Simulation summary

Calculations on monoclinic PuRb₂Br₂Cl₄ (C2/m) with r²SCAN+rVV10 yield a distance to the convex hull of 1 meV per atom, a cohesive energy of 3.65 eV per atom, a volumetric mass density of 4.15 g/cm³ and a formation energy E_f calculated with spin–orbit coupling (SOC) of -2.154 eV per atom.
Calculations on monoclinic CsRbCu₂Se₂ (cesium rubidium copper selenide) (P2₁/m) with r²SCAN+rVV10 yield a main component V_zz of the EFG tensor at Cs of 6.44 ×10²¹ V/m², a quadrupole asymmetry parameter for cesium of 0.65, a magnitude of C_Q(Cs) of 0.534 MHz, a highest Cs NQR frequency of 0.109 MHz, a main component V_zz of the EFG tensor at Rb of 3.11 ×10²¹ V/m² and a quadrupole asymmetry parameter for rubidium of 0.07.
With HSE06, we obtain for rhombohedral La₂NSe (R3m) a computed band gap of 0.00 eV.
Calculations on orthorhombic MgPd₃Ga intermetallic (Cmcm) with r²SCAN yield an average interband dielectric loss factor ε″ over the 800–2500 nm band of 23.
With r²SCAN, we obtain for Y3AuGe3 (C2/m) an imaginary dielectric function ε_2 (interband only) at 3 eV of 15 and an imaginary dielectric function ε_2 (interband only) at 5 eV of 8.5.
With r²SCAN+rVV10, we obtain for trigonal Ca₂YSe₃ (calcium yttrium selenide) (P3̄m1) a mean atomic volume of 24.8 Å³ per atom.
With r²SCAN, we obtain for orthorhombic CaAcSnN₃ (calcium actinium tin nitride) (Pmmn) a Sn 5p PDOS per atom integrated over occupied states of 1.3, a normalized first moment of the occupied Sn 5p projected density of states about the VBM of -3.38 eV, a N 2p PDOS per atom integrated over occupied states of 4.2 and a normalized first moment of the occupied N 2p projected density of states about the VBM of -1.93 eV.
With r²SCAN, we obtain for monoclinic NbTbO₄ a mean atomic volume of 12.4 Å³ per atom. In experiments on it, the volume is 12.99 Å³/atom (296 K, diffraction).